Calculated properties

r²SCAN run on (Ba0.893Sr0.107)2In2O5 (Ima2, orthorhombic), substitutionally disordered alloy finished: V/N = 17 Å3/atom
r²SCAN run on Nb0.25Zr0.75B2 (P6/mmm, hexagonal), substitutionally disordered alloy finished: V/N = 10 Å3/atom
r2SCAN+rVV10 run on monoclinic GeS4Sr2 (P2_1/m, monoclinic) finished: V/N = 25 Å3/atom
r²SCAN run on monoclinic CuNbTe2 (P2_1/m, monoclinic) finished: V/N = 23 Å3/atom
r²SCAN run on Sc3InN0.5C0.5 (Pm-3m, cubic), substitutionally disordered alloy finished: V/N = 18 Å3/atom
r2SCAN+rVV10 run on monoclinic S3Sb4Se3 (P2_1/m, monoclinic) finished: V/N = 26 Å3/atom
r2SCAN+rVV10 run on Hf0.233Zr0.767S3 (P2_1/m, monoclinic), substitutionally disordered alloy finished: V/N = 21 Å3/atom
r2SCAN+U run on monoclinic O6Ta2Ti (C2/m, monoclinic) finished: V/N = 12 Å3/atom
r²SCAN run on MgSi0.5Ge0.5N2 (Pna2_1, orthorhombic), substitutionally disordered alloy finished: V/N = 11 Å3/atom
r²SCAN run on Ti3SiC2 (P63/mmc) finished: V/N = 12 Å3/atom [experiment: volume = 12.06 Å³/atom (diffraction)]
r²SCAN run on stillwellite-type BLaO5Si (P3_1, trigonal) finished: V/N = 12 Å3/atom [experiment: volume = 11.33 Å³/atom (diffraction)]
r2SCAN+rVV10 run on monoclinic C10H14CuIS2 (C2/m, monoclinic) finished: V/N = 11 Å3/atom
r²SCAN run on orthorhombic CuMgO4V (Cmcm, orthorhombic) finished: V/N = 11 Å3/atom
r2SCAN+rVV10 run on Nb0.5Ta0.5S2 (P6_3/mmc, hexagonal), substitutionally disordered alloy finished: V/N = 20 Å3/atom
r2SCAN+rVV10 run on Bi2SbTe3 (P-3m1) finished: V/N = 34 Å3/atom
r2SCAN+U+rVV10 run on monoclinic Cl5MnNa (C2/c, monoclinic) finished: V/N = 23 Å3/atom